Calculated properties

We ran DFT (PBEsol) on monoclinic Rb2SBr4I2 (C2/m, monoclinic) (remark: without LO-TO splitting) and found that its highest zone-center phonon frequency is 293 cm⁻¹. When Rb2SeCl4IBr (I4mm) (+2.25% shear strain between [100] and [001]) is calculated with DFT (PBEsol), the mean electronic relative permittivity is 4.303 and the long-wavelength refractive index (mean over directions) is 2.074. Measurements on ZnO (P63mc) find a volume of 11.90 Å³/atom (293 K, diffraction). We ran DFT (r2SCAN) on cubic zinc(II) oxide (Pm-3n, cubic) and found that its volume is 14.5 Å³ per atom. We ran LAK on cubic CaSnF6 (calcium tin fluoride) (Fm-3m, cubic) and found that its formation energy is -3.41 eV per atom. When hexagonal intermetallic TaRhPt (P6_3/mmc, hexagonal) is calculated with revTPSS, the theoretical band gap is 0.00 eV. When unstrained KTaO3 (Pm-3m) is measured, a = 3.989 Å (single crystal). When unstrained KTaO3 (cubic, Pm-3m) is measured, the density is 7.015 g/cm³ (single crystal). We ran DFT (r2SCAN) on KTaO3 (Pm-3m) (-2% uniaxial strain along [111]) and found that its lattice constant a is 3.979 Å, its density is 7.068 g/cm³, its mean distance to the nearest neighbour is 2.150 Å, its shortest distance from Ta to its first shell of neighbours is 1.990 Å, its longest distance from Ta to its first shell of neighbours is 1.990 Å and its mean transverse strain is 0.570 %. When tetragonal intermetallic ZrIr2Ga (I4/mmm, tetragonal) is calculated with PET-OMat-S (machine-learned potential), the elastic constant C44 is 82.49 GPa, the Poisson's ratio (Hill average) is 0.338, the longitudinal speed of sound in a polycrystal is 4.648 km/s, the transverse speed of sound in a polycrystal is 2.298 km/s and the elastic Debye temperature is 304.1 K. We ran RS-DDH on Rb3Ag2AuCl6 (C2/m) (on the lattice of K3Ag2AuCl6) and found that its theoretical smallest direct gap is 7.140 eV. We ran SevenNet-l3i5 (machine-learned potential) on tetragonal zirconium germanate (I-4m2, tetragonal) and found that its lowest optical phonon at the zone centre (negative if imaginary) is 122.1 cm⁻¹. When orthorhombic Mg2CdHgS2Se2 (Pmm2, orthorhombic) ((010) plane strained biaxially by -1.5%) is calculated with hybrid DFT (HSE06), the theoretical smallest direct gap is 1.974 eV. When tetragonal barium thioaluminate (I422, tetragonal) is calculated with DFT (r2SCAN) (remark: without LO-TO splitting), the highest zone-center phonon frequency is 517 cm⁻¹. When tetragonal intermetallic Ru2Ir3Ag (P4/mmm, tetragonal) is calculated with r2SCAN-L, the volume is 14.8 Å³ per atom. When orthorhombic GaAl2P3 (gallium aluminum phosphide) (C222_1, orthorhombic) is calculated with CAM-B3LYP, the theoretical smallest direct gap is 5.033 eV. When tetragonal SrAgPO4 (I-4, tetragonal) is calculated with AM05, the mean electronic relative permittivity is 2.754, the long-wavelength refractive index (mean over directions) is 1.660 and the birefringence (extraordinary less ordinary index) is -0.027. We ran PBEsol+DMFT on tetragonal YZrTi2P2 (yttrium zirconium titanium phosphide) (I4mm, tetragonal) and found that its theoretical band gap is 0.00 eV. In experiments on unstrained SiO2 (phase not stated), the band gap is 9.0 eV (indirect). We ran hybrid DFT (HSE06) on orthorhombic silicon dioxide (Ibam, orthorhombic) ((010) plane strained biaxially by -1.2%) and found that its theoretical band gap is 7.67 eV. When rhombohedral Zr2GaN (zirconium gallium nitride) (R3m, rhombohedral) is calculated with hybrid DFT (HSE06), the theoretical band gap is 0.00 eV. We ran DFT (LDA) on monoclinic W2V2Si3Ge (Pm, monoclinic) (in the W2Ti2Si3Ge lattice) and found that its density of states within about 0.2 eV of the Fermi level is 0.738 states/eV per atom. We ran DFT (r2SCAN) on VW2B2 (P4/mbm) and found that its formation energy is -0.56 eV per atom. In the lab, unstrained YC2 (I4/mmm) shows a volume of 13.95 Å³/atom (diffraction). We ran rev-vdW-DF2 on tetragonal yttrium dicarbide ((001) plane strained biaxially by -1%) and found that its volume is 13.5 Å³ per atom. We ran HISS on HfPt2S6 (C2/m) and found that its theoretical band gap is 2.28 eV. When orthorhombic intermetallic PdAu5 (Cmmm, orthorhombic) is calculated with DFT (LDA), the density of states within about 0.2 eV of the Fermi level is 0.325 states/eV per atom. When ZrPtPdZn (F-43m) is calculated with DFT (PBEsol), the volume is 16.1 Å³ per atom. When MnP-type tungsten phosphide ((010) plane strained biaxially by +1%) is calculated with DFT (PBEsol), the lowest optical phonon at the zone centre (negative if imaginary) is 121.5 cm⁻¹. When orthorhombic Ga2Al3P4As (Imm2, orthorhombic) ((010) plane strained biaxially by +1.2%) is calculated with DFT (r2SCAN), the energy relative to the unstrained cell is 3.456 meV/atom and the mean in-plane stress, positive in tension is 2.182 GPa. When WMoIrCo (Pmmm) is calculated with DFT (r2SCAN), the lowest optical phonon at the zone centre (negative if imaginary) is 124.0 cm⁻¹. We ran DFT (LDA) on trigonal InAl3P3Bi (P3m1, trigonal) (under an applied pressure of 3 GPa) and found that its volume is 22.6 Å³ per atom. When trigonal Hg6S3Se2Te (P31m, trigonal) is calculated with M06-2X, the theoretical smallest direct gap is 2.352 eV. When rhombohedral aluminum monotelluride (R-3m, rhombohedral) ((0001) plane strained biaxially by +0.75%) is calculated with r2SCANh, the theoretical band gap is 1.69 eV. We ran DFT (PBEsol) on hexagonal HfNbP (hafnium niobium phosphide) (P-62m, hexagonal) and found that its density of states within about 0.2 eV of the Fermi level is 0.948 states/eV per atom, its shear modulus (Hill average) is 93.96 GPa, its Young's modulus (Hill average) is 242.3 GPa, its elastic constant C11 is 299.6 GPa, its elastic constant C12 is 152.7 GPa and its elastic constant C13 is 129.3 GPa. When cubic intermetallic CrIr3 (Pm-3m, cubic) (under uniaxial strain of +3% in the [111] direction) is calculated with DFT (PBEsol), the net magnetic moment is 0.30 μB per atom. We ran DFT (PBEsol) on orthorhombic intermetallic ScIrGa2 (Cmcm, orthorhombic) and found that its density of states within about 0.2 eV of the Fermi level is 0.595 states/eV per atom, its shear modulus (Hill average) is 35.97 GPa, its Young's modulus (Hill average) is 98.90 GPa, its Poisson's ratio (Hill average) is 0.375, its longitudinal speed of sound in a polycrystal is 4.344 km/s and its transverse speed of sound in a polycrystal is 1.944 km/s.